First-principles data

TaW3N4 [P-3m1] by PET-OMat-S (machine-learned potential) -> lowest optical phonon frequency at Γ (imaginary shown as negative) 76.27 cm-1
rhombohedral ordered Si0.5Sn0.5 [#166] by TPSS -> lowest optical phonon frequency at Γ (imaginary shown as negative) 50.87 cm-1
paraelectric hexagonal YMnO3 [P63/mmc], no spin by LDA (remark: doubtful: it includes the strain energy of another functional's geometry) -> energy relative to the FM-initialized state 1317 meV per Mn atom
rhombohedral AgInSe2 [#166], +0.8% uniaxial strain along [1-100] by LDA -> electronic density of states near the Fermi level (within about 0.2 eV) 0.376 states/eV per atom, mean Fermi velocity ⟨vF⟩ 4.917 10⁵ m/s
trigonal ordered Ga0.5Al0.5N [#156], -3.6% biaxial strain in the (0001) plane by PET-OMat-S (machine-learned potential) -> E(ε) − E(0) 42.16 meV per atom, avg. in-plane stress (+ = tension) -17.70 GPa
rhombohedral ScInAlGaO6 [#146] by HSE06 -> calculated smallest valence-to-conduction band gap at the same k-point 4.826 eV
L12 Fe3Pd [Pm-3m], at 3 GPa, started as Pm-3m by LAK -> net spin moment 2.3 Bohr magnetons per atom
Ni4CuSn5 [P4/m] by r2SCAN -> formation energy 0.2 eV atom⁻¹
tetragonal HfNi4As2 [#136] by PBE -> net spin moment 0.0 Bohr magnetons per atom
tetragonal CrN [#139] by MACE-MPA-0 (machine-learned potential) -> bulk modulus 146 GPa; vs measured: CrN (Pnma): bulk modulus = 262 GPa (powder, 295 K, synchrotron XRD in a diamond-anvil cell)
orthorhombic ordered SrZr0.5Ti0.5O3 [#25] by r2SCAN -> volume per atom 13 A^3/atom
InTe, sheet by PBE+D3(BJ)+SOC -> VBM depth below vacuum 5.3 eV
rhombohedral BiSbSeTe2 [#160] by PBE+D3(BJ) (remark: doubtful: the gap is so narrow that the bands may be crossed or inverted) -> calculated smallest valence-to-conduction band gap at the same k-point 0.134 eV
SnGeRhVTe6, isolated sheet, +2.4% biaxial strain in its plane by r2SCAN -> calculated bandgap energy 0.5 eV
monoclinic Ta3VO10 [#6], at 6 GPa by PET-OMat-S (machine-learned potential) -> volume per atom 13 A^3/atom
δ′-NbN [#194], +0.8% uniaxial strain along [0001] by PBEsol -> a 2.953 Å, cell parameter along the c axis 5.548 Å, volumetric mass density 8.477 g/cm³, avg. NN distance rNN 2.198 Å, shortest N–neighbor distance in the first coordination shell 2.198 Å, maximum distance from N to its first-shell neighbors 2.198 Å; vs measured: unstrained NbN (fcc, Fm-3m): density = 8.41 g/cm³ (from lattice parameter); unstrained NbN (δ', anti-NiAs type, P63/mmc): a = 2.968, c = 5.549 Å (298 K)
anatase-type ZrO2 [I41/amd], +1.5% uniaxial strain along [001] by WC -> volume per atom 14 A^3/atom; vs measured: unstrained ZrO2 (P21/c): volume = 11.70 Å³/atom (diffraction)
monoclinic ScB3N4 [#12] by vdW-DF2 -> volume per atom 10 A^3/atom
delta′-Ti2N [I41/amd], -0.75% biaxial strain in the (001) plane by PBE -> a 4.117 Å, cell parameter along the c axis 8.914 Å, volumetric mass density 4.824 g/cm³, avg. NN distance rNN 2.058 Å, shortest Ti–neighbor distance in the first coordination shell 2.058 Å, maximum distance from Ti to its first-shell neighbors 2.066 Å; vs measured: unstrained Ti2N (P42/mnm): density = 4.913 g/cm³ (X-ray density); unstrained Ti2N (δ', I41/amd): a = 4.14, c = 8.805 Å (298 K, nominal composition, outside single-phase range)
wurtzite AlSb [#186], +1.5% biaxial strain in the (0001) plane by PBEsol -> a 4.415 Å, cell parameter along the c axis 7.107 Å, volumetric mass density 4.118 g/cm³, avg. NN distance rNN 2.683 Å, shortest Al–neighbor distance in the first coordination shell 2.683 Å, maximum distance from Al to its first-shell neighbors 2.693 Å; vs measured: unstrained AlSb (zincblende, F-43m): density = 4.2 g/cm³
orthorhombic ZnGe2O5 [#63] by HSE06@PBE -> calculated bandgap energy 3.3 eV
TiMn2 Laves phase by PBE (remark: doubtful: it includes the strain energy of another functional's geometry) -> formation energy -0.2 eV atom⁻¹; vs measured: formation enthalpy = -87 kJ/mol (give or take 0.023, at 298 K, by drop calorimetry)
monoclinic NiCo2As2Cl2 [#8] by PBEsol -> volume per atom 16 A^3/atom
Al2BN3, isolated sheet, +2% biaxial strain in its plane by PBE (remark: without LO-TO splitting) -> ω_max(Γ) 1024 cm-1